- BaAgIn6 [P4/mmm]: HSE (remark: doubtful: it includes the strain energy of another functional's geometry) formation energy -0.31 eV/atom
- Mn3STe2 [Imm2]: GGA-PBEsol (remark: not the ground state) formation energy -0.01 eV/atom
- Li2CeN2 [#164]: TM formation energy -1.04 eV/atom
- Y2BiN2 [#139]: HSE formation energy -0.73 eV/atom
- Mg4Te2I3Br [Cm]: r2SCAN+D3(BJ)-ATM formation energy -1.33 eV/atom
- LiMnN [Pmn21]: SevenNet-0 (machine-learned potential) (remark: doubtful: it relaxed to a cell whose proportions differ from the given one's by over 8%) formation energy -0.51 eV/atom
- Au2HgSiS3Se [#8]: MACE-MPA-0 (machine-learned potential) (remark: doubtful: it relaxed to a cell whose proportions differ from the given one's by over 8%) formation energy -0.22 eV/atom
- ZrCd2Sb [#119]: LDA (remark: doubtful: it includes the strain energy of another functional's geometry) formation energy -0.23 eV/atom
- ordered Ta0.375Nb0.625N [#187], P-6m2 chemical order, 19% hetero-pairs: LDA (remark: doubtful: it includes the strain energy of another functional's geometry) formation energy -1.56 eV/atom
- HfSnO4 [#115]: GGA-PBEsol formation energy -2.64 eV/atom
- PbHg2SSe2 [P3m1]: PBEsol+D3(BJ) (remark: doubtful: it includes the strain energy of another functional's geometry) formation energy -0.28 eV/atom
- Ca2PdGa3Al4 [#115]: optB88-vdW formation energy -0.49 eV/atom
- Co6Sn5Al [#65], FM spin arrangement: GGA-PBEsol formation energy -0.01 eV/atom
- KTlZn2P2 [#164]: GGA-PBEsol formation energy -0.24 eV/atom
- Ga4NAs2P [#160]: vdW-DF2 (remark: doubtful: it includes the strain energy of another functional's geometry) formation energy -0.09 eV/atom
- C10F8N2 [#14]: r2SCAN+rVV10+SOC formation energy -0.67 eV/atom
- Sr2Ir [I4/mcm]: LDA formation energy -0.11 eV/atom
- Bi3SbSTe5 [R3m]: r2SCAN+D4 (remark: doubtful: it includes the strain energy of another functional's geometry) formation energy -0.25 eV/atom
- Fe7Pt9 [I4/mmm]: HSE (remark: not the ground state) formation energy -0.48 eV/atom
- V3HgN2 [P63/mmc]: GGA-PBEsol formation energy -0.88 eV/atom
- AgHgPS2O2 [#5]: LAK (remark: doubtful: it relaxed to a cell whose proportions differ from the given one's by over 8%) formation energy -0.94 eV/atom
- Co8Ru [#139]: HSE formation energy -0.11 eV/atom
- Al4N2PSb [#8]: r2SCAN+rVV10 formation energy -0.18 eV/atom
- CoAl [#198]: MS2 (remark: doubtful: it includes the strain energy of another functional's geometry) formation energy -0.45 eV/atom [experimental value: CoAl (Pm-3m): formation enthalpy -0.56 eV/atom (thermochemical measurement)]